DFT results

| Formula | Symmetry | System | Functional | Remark | Result | experiment |
|---|---|---|---|---|---|---|
| distrontium nitride | R-3m, #166 | - | PBEsol | - | density of states within about 0.2 eV of the Fermi energy 0.322 states/eV per atom; average Fermi velocity 4.644 10⁵ m/s | - |
| Ba<sub>3</sub>Al<sub>2</sub>Si<sub>2</sub> | Immm, #71 | -3% biaxial strain parallel to (100) | PBEsol | - | density of states within about 0.2 eV of the Fermi energy 0.546 states/eV per atom; E(ε) − E(0) 15.05 meV/atom; ⟨σ<sub>∥</sub>⟩ (tension positive) -2.668 GPa | - |
| Co<sub>5</sub>Al<sub>2</sub>Cu | P3m1, #156 | - | LDA | - | density of states within about 0.2 eV of the Fermi energy 0.881 states/eV per atom; near-E<sub>F</sub> spin polarization -27.16 %; maximum spin magnetic moment on a single atom 1.518 μB | - |
| Ge2Si3C3Sn2 | R3m | +2% biaxial strain in the (0001) plane | BLYP | doubtful: the k-mesh, or the interpolation on it, may be too coarse | density of states within about 0.2 eV of the Fermi energy 0.078 states/eV per atom | - |
| ordered Nb<sub>0.4</sub>Ta<sub>0.6</sub>C | C2/m, #12 | - | LDA (VWN) | - | density of states within about 0.2 eV of the Fermi energy 0.351 states/eV per atom | - |
| Ir<sub>2</sub>GaSb | P-6m2, #187 | +4.5% [11-20]/[1-100] shear strain | PBE | - | density of states within about 0.2 eV of the Fermi energy 0.401 states/eV per atom; average Fermi velocity 7.251 10⁵ m/s; E(ε) − E(0) 4.283 meV/atom; shear stress τ 1.601 GPa | - |
| γ′-trinickel aluminide | Pm-3m, #221 | P = 8 GPa | PBEsol | - | density of states within about 0.2 eV of the Fermi energy 0.893 states/eV per atom; average Fermi velocity 2.411 10⁵ m/s; near-E<sub>F</sub> spin polarization -34.91 %; maximum spin magnetic moment on a single atom 0.227 μB; polarization-averaged intraband plasma energy 4.500 eV; direction-averaged ρλ 9.203 10⁻¹⁶ Ω m² | Ni3Al (cubic Cu3Au type (L1_2), Pm-3m) at ambient pressure: ordered moment = 0.075 μB (for Ni, magnetisation) |
| ScCo<sub>4</sub>Si | P-6m2, #187 | +2.4% biaxial strain parallel to (0001) | PBE | - | density of states within about 0.2 eV of the Fermi energy 1.123 states/eV per atom; near-E<sub>F</sub> spin polarization -62.38 %; maximum spin magnetic moment on a single atom 1.537 μB; E(ε) − E(0) 10.85 meV/atom; ⟨σ<sub>∥</sub>⟩ (tension positive) 5.790 GPa | - |
| CdSnSSe | Pmm2, #25 | - | PBEsol | - | density of states within about 0.2 eV of the Fermi energy 0.169 states/eV per atom | - |
| ordered Hf<sub>0.5</sub>Ti<sub>0.5</sub>Si | Pmc2<sub>1</sub>, #26 | ε_[100] = +2.4%, uniaxial | LDA (VWN) | - | density of states within about 0.2 eV of the Fermi energy 0.267 states/eV per atom | - |
| Ag4NCl | P-6m2 | - | vdW-DF | - | density of states within about 0.2 eV of the Fermi energy 0.229 states/eV per atom | - |
| TaOsAgZn | P4mm, #99 | P = 8 GPa | revTPSS | - | density of states within about 0.2 eV of the Fermi energy 0.494 states/eV per atom; average Fermi velocity 4.036 10⁵ m/s | - |
| ScTa | P4/mmm, #123 | - | SCAN | - | density of states within about 0.2 eV of the Fermi energy 1.002 states/eV per atom | - |
| Hf<sub>2</sub>TiIrSi<sub>4</sub> | Pm, #6 | [010] axis strained by -2.25%, remaining dimensions unchanged | r2SCAN | - | density of states within about 0.2 eV of the Fermi energy 0.382 states/eV per atom; E(ε) − E(0) 7.239 meV/atom; uniaxial tensile stress (negative in compression) -6.650 GPa | - |
| RuNiCu2 | Cm | - | PBE | - | density of states within about 0.2 eV of the Fermi energy 1.186 states/eV per atom; average Fermi velocity 2.090 10⁵ m/s; near-E<sub>F</sub> spin polarization -23.83 %; maximum spin magnetic moment on a single atom 0.287 μB | - |
| GeTaCSn | Pmm2, #25 | - | optB86b-vdW | - | density of states within about 0.2 eV of the Fermi energy 0.545 states/eV per atom; average Fermi velocity 4.548 10⁵ m/s | - |